{"formula": "InMgBi", "sg": "P4/nmm", "xc": "r2SCAN", "average volume per atom [A^3/atom]": 28.7}
{"formula": "MgZnTe2", "sg": "P-4m2", "case": "(001) biaxial strain, ε = +0.5%", "xc": "PBE+D3", "average volume per atom [A^3/atom]": 31.4}
{"formula": "L12 ZnPt3", "sg": "Pm-3m", "xc": "optB88-vdW", "average volume per atom [A^3/atom]": 15.3, "expt.": "volume 14.75 Å³/atom (diffraction)"}
{"formula": "LaAuGe", "sg": "P63mc", "xc": "PBEsol", "average volume per atom [A^3/atom]": 23.0, "expt.": "volume 23.45 Å³/atom (diffraction)"}
{"formula": "HgZn2SSe2", "sg": "I-4m2", "xc": "PBE", "average volume per atom [A^3/atom]": 24.5}
{"formula": "rocksalt ScS", "sg": "Fm-3m", "xc": "PBE", "average volume per atom [A^3/atom]": 17.7, "expt.": "volume 17.23 Å³/atom (diffraction)"}
{"formula": "Ta", "sg": "Im-3m", "xc": "r2SCAN", "average volume per atom [A^3/atom]": 18.2, "expt.": "volume 18.06 Å³/atom (diffraction)"}
{"formula": "zincblende CdS", "sg": "F-43m", "xc": "r²SCAN+D3(BJ)", "average volume per atom [A^3/atom]": 25.1, "expt.": "volume 24.81 Å³/atom (diffraction)"}
{"formula": "ScInGaN3", "sg": "P3m1", "xc": "PBEsol", "average volume per atom [A^3/atom]": 11.0}
{"formula": "α-LiAlO2", "sg": "R-3m", "xc": "PBE", "average volume per atom [A^3/atom]": 8.3, "expt.": "LiAlO2 (P41212): volume 10.52 Å³/atom (diffraction)"}
{"formula": "fcc Ag", "xc": "PBE", "average volume per atom [A^3/atom]": 17.9, "expt.": "volume 17.06 Å³/atom (diffraction)"}
{"formula": "PtRh", "sg": "R-3m", "xc": "revPBE", "average volume per atom [A^3/atom]": 15.0}
{"formula": "B4PN3", "sg": "P-43m", "xc": "PBE", "average volume per atom [A^3/atom]": 7.4}
{"formula": "face-centered cubic Ir", "case": "pressurized to 5 GPa", "xc": "PET-MAD-S 1.6 (machine-learned potential)", "average volume per atom [A^3/atom]": 14.0, "expt.": "Ir (Fm-3m) at ambient pressure: volume 14.15 Å³/atom (diffraction)"}
{"formula": "hexagonal ZnS", "case": "pressurized to 16 GPa", "xc": "Stillinger-Weber (force field)", "average volume per atom [A^3/atom]": 18.0, "expt.": "ZnS (P63mc) at ambient pressure: volume 19.81 Å³/atom (diffraction)"}
{"formula": "KZnAs", "sg": "P63/mmc", "case": "+1% [0001] uniaxial strain", "xc": "PET-OMat-S (machine-learned potential)", "average volume per atom [A^3/atom]": 27.7, "expt.": "unstrained KZnAs (P63/mmc): volume 26.43 Å³/atom (diffraction)"}